Computed values

monoclinic Cd₂Sn₂As₃N in C2 by r²SCAN -> modulus of elasticity in shear 28 GPa, Young's modulus E 73 GPa
tetragonal Zr₆ZnTl intermetallic in P4/mmm by r²SCAN -> modulus of elasticity in shear 50 GPa, Young's modulus E 128 GPa
tetragonal LaYN₂ (lanthanum yttrium nitride) in P4/mmm by r²SCAN -> modulus of elasticity in shear 92 GPa, Young's modulus E 228 GPa
B2 thorium monotelluride by r2SCAN+rVV10 -> modulus of elasticity in shear 57 GPa, Young's modulus E 142 GPa
orthorhombic Ba₂CaP₂ (barium calcium phosphide) in Cmcm by r2SCAN+rVV10 -> modulus of elasticity in shear 17 GPa, Young's modulus E 45 GPa
monoclinic Hf₆CN₅ in C2/m by r²SCAN -> modulus of elasticity in shear 177 GPa, Young's modulus E 436 GPa
tetragonal BaCdSbF in P4/nmm by r2SCAN+rVV10 -> modulus of elasticity in shear 24 GPa, Young's modulus E 60 GPa
cubic zinc telluride in F4̄3m by r²SCAN -> modulus of elasticity in shear 25 GPa, Young's modulus E 65 GPa; vs observed: shear modulus = 23.4 GPa, Young's modulus = 61.1 GPa
orthorhombic Ti₂GaGe₃ (titanium gallium germanide) in C222 by r²SCAN -> modulus of elasticity in shear 82 GPa, Young's modulus E 200 GPa
tetragonal Co₅Rh₄ intermetallic in I4/mmm by r²SCAN -> modulus of elasticity in shear 100 GPa, Young's modulus E 260 GPa
monoclinic Co₃Ir₂ intermetallic in C2/m by r²SCAN -> modulus of elasticity in shear 103 GPa, Young's modulus E 267 GPa
Y3Cu4Si4 in Immm by r²SCAN -> modulus of elasticity in shear 82 GPa, Young's modulus E 199 GPa
orthorhombic aluminium oxyfluoride in Pmmn by r²SCAN -> modulus of elasticity in shear 54 GPa, Young's modulus E 128 GPa
MgCdO2 in R-3m by r²SCAN -> modulus of elasticity in shear 77 GPa, Young's modulus E 198 GPa
tetragonal SrCu₂O₂ (strontium copper oxide) in I4₁/amd by r²SCAN -> modulus of elasticity in shear 29 GPa, Young's modulus E 79 GPa
rhombohedral CaGa₂Sb₂O₇ in R32 by r²SCAN -> modulus of elasticity in shear 22 GPa, Young's modulus E 59 GPa